{"formula": "TiHfO₄", "sg": "Pc, No. 7", "xc": "DFT-PBEsol", "volume [Å³/atom]": 11}
{"formula": "LiSbS₂", "sg": "I4₁/amd, No. 141", "xc": "DFT-r2SCAN", "volume [Å³/atom]": 20}
{"formula": "AlSc₅N₆", "sg": "C2/m, No. 12", "case": "+2.25% strain applied along the [100] axis", "xc": "DFT-PBEsol", "volume [Å³/atom]": 11}
{"formula": "TiKRbCl₆", "sg": "F-43m, No. 216", "case": "-0.5% strain applied along the [001] axis", "xc": "PET-OMAD-S (machine-learned potential)", "volume [Å³/atom]": 26}
{"formula": "Co₇V₄Ge₆", "sg": "Im-3m, No. 229", "xc": "MACE-MPA-0 (machine-learned potential)", "volume [Å³/atom]": 13}
{"formula": "MoW₂N₃", "sg": "Amm2, No. 38", "case": "-3% equibiaxial strain in (010)", "xc": "BLYP", "volume [Å³/atom]": 10}
{"formula": "L12 Cu₃Pd", "xc": "r²SCAN+rVV10", "volume [Å³/atom]": 12, "measured": "volume 12.56 Å³/atom (diffraction)"}
{"formula": "TaWMo2", "sg": "P2/m", "case": "-1% biaxial strain in the (001) plane", "xc": "DFT-r2SCAN", "volume [Å³/atom]": 16}